Calculated properties

| compound | space group | case | theory | remark | result | lab value |
|---|---|---|---|---|---|---|
| high-temperature hexagonal barium aluminate | - | +5.4% shear, axes [1-100] and [0001] | DD-PBE0 | - | computed smallest direct gap 7.559 eV | BaAl2O4 (P63): optical gap = 6.5 eV (roughly, at 10 K, by ultraviolet excitation spectroscopy, on a powder) |
| CuAu-I-type MnPd | - | +2% [001] uniaxial strain | rSCAN | - | net magnetic moment 0.00 μB per atom | - |
| HfFeNiSi2 | I-4m2 | - | optPBE-vdW | without LO-TO splitting | highest zone-center phonon frequency 507 cm⁻¹ | - |
| In4GaP3As2 | R3m | +1.5% [11-20] uniaxial strain | PBEsol | - | volume 25.6 Å³ per atom | - |
| ScAgSi | P-6m2 | - | MACE-MPA-0 (machine-learned potential) | - | bulk modulus 89 GPa | - |
| Ba4P2O | Cmce | +0.5% (001) biaxial strain | r2SCAN+SOC | - | energy relative to the unstrained cell 0.296 meV/atom; mean in-plane stress, positive in tension 0.296 GPa | - |
| OsRuAs4 | P2/m | - | r2SCAN | - | lattice constant a 5.427 Å; lattice constant b 3.023 Å; lattice constant c 6.207 Å; density 9.635 g/cm³; mean distance to the nearest neighbour 2.456 Å; β of the conventional cell 90.07 ° | - |
| FeIr4 | R-3m | - | OFR2 | - | computed band gap 0.00 eV | - |